{"compound": "HfAu2", "space_group": "P6/mmm, hexagonal", "method": "N12", "formation energy [eV per atom]": -0.4}
{"compound": "MgTe", "space_group": "Fm-3m", "system": "at 2 GPa", "measured": "MgTe (F-43m) at ambient pressure: band gap 3.67 eV (2 K)", "method": "PBEsol+SOC", "computed smallest valence-to-conduction band gap at the same k-point [eV]": 2.065}
{"compound": "LuGaB2O6", "space_group": "R-3", "method": "DFT-r2SCAN", "remark": "without LO-TO splitting", "maximum zone-center phonon frequency (no LO-TO splitting) [1/cm]": 1232}
{"compound": "C4Nb5Mo3", "space_group": "Cm", "method": "vdW-DF-cx", "remark": "doubtful: it includes the strain energy of another functional's geometry", "energy relative to the composition-weighted average of CMo2 and CNb2 in their P-3m1 forms [meV per atom]": -28.32}
{"compound": "Cs4GaI5", "space_group": "I4, tetragonal", "method": "SCAN", "computed smallest valence-to-conduction band gap at the same k-point [eV]": 3.742}
{"compound": "Sc3MnPb2", "space_group": "P-3m1", "method": "TM", "DOS within ~0.4 eV of E_F [states/eV per atom]": 0.916, "electron spin polarization in an energy window around E_F [%]": -43.62, "highest spin moment of any atom [μB]": 3.402}
{"compound": "Y3TiB8", "space_group": "P6/mmm, hexagonal", "method": "MS-B86bl", "remark": "doubtful: it includes the strain energy of another functional's geometry", "energy relative to the composition-weighted average of YB2 and TiB2 in their P6/mmm forms [meV per atom]": 67.72}
{"compound": "ZnZr3", "space_group": "Pmmn, orthorhombic", "method": "DFT-PBEsol", "formation energy [eV per atom]": -0.1}
{"compound": "In3Al3P5N", "space_group": "P3m1, trigonal", "method": "DFT (LDA)", "computed band-gap energy [eV]": 0.0}
{"compound": "CoTe5", "space_group": "P2/m, monoclinic", "system": "pressurized to 1 GPa", "method": "PET-OMat-S (machine-learned potential)", "remark": "doubtful", "volume per atom [Å³/atom]": 29}
{"compound": "ZrIrCu", "space_group": "Cmcm, orthorhombic", "method": "DFT-HSE06", "θ_D from elastic constants [K]": 298.3}
{"compound": "LaPtGe3", "space_group": "I4mm", "system": "+3% uniaxial strain along [001]", "method": "WC", "DOS within ~0.2 eV of E_F [states/eV per atom]": 0.269}
{"compound": "TiNbWAl", "space_group": "P4mm", "method": "DFT-PBEsol", "volume per atom [Å³/atom]": 16}
{"compound": "Li2Ga2S3Se", "space_group": "C2, monoclinic", "method": "r2SCAN+rVV10", "electron effective mass m* [m₀]": 0.34}
{"compound": "BeSO4", "space_group": "I-4", "system": "at 4.5 GPa", "method": "AM05", "computed band-gap energy [eV]": 7.4}
{"compound": "RuOF", "space_group": "P3m1, trigonal", "method": "PBEsol+DMFT", "max. long-lived d moment (PM state) [μB]": 0.934, "maximum equal-time d-shell moment [μB]": 1.373}
{"compound": "LuHOSe", "space_group": "P2_1/m, monoclinic", "method": "DFT-r2SCAN", "remark": "without LO-TO splitting", "maximum zone-center phonon frequency (no LO-TO splitting) [1/cm]": 3623}
{"compound": "MnFe2Al3", "space_group": "P4/mmm", "method": "DFT-PBEsol", "formation energy [eV per atom]": -0.3}
{"compound": "NbZrCGe", "space_group": "P-6m2, hexagonal", "method": "DFT-PBEsol", "electrical resistivity at 300 K [uOhm cm]": 44}
{"compound": "YAlF6", "space_group": "Fm-3m", "method": "DFT (LDA)", "formation energy [eV per atom]": -4.1}
{"compound": "Li2TaNbO6", "space_group": "Amm2", "system": "+0.5% biaxial strain in the (001) plane", "method": "DFT-PBEsol", "remark": "without LO-TO splitting", "maximum zone-center phonon frequency (no LO-TO splitting) [1/cm]": 874}
{"compound": "Zn3CoN", "space_group": "P4/mmm, tetragonal", "method": "MACE-MPA-0 (machine-learned potential)", "volume per atom [Å³/atom]": 13}
{"compound": "MgCaAuAg", "space_group": "F-43m", "method": "PET-OMat-S (machine-learned potential)", "v_L (polycrystal) [km s⁻¹]": 2.867, "transverse elastic wave velocity in the polycrystal [km s⁻¹]": 0.901, "θ_D from elastic constants [K]": 109.5}
{"compound": "Mg3Cu2In", "space_group": "P4/mmm, tetragonal", "system": "(001) biaxial strain, ε = -1.5%", "method": "DFT (LDA)", "DOS within ~0.2 eV of E_F [states/eV per atom]": 0.296}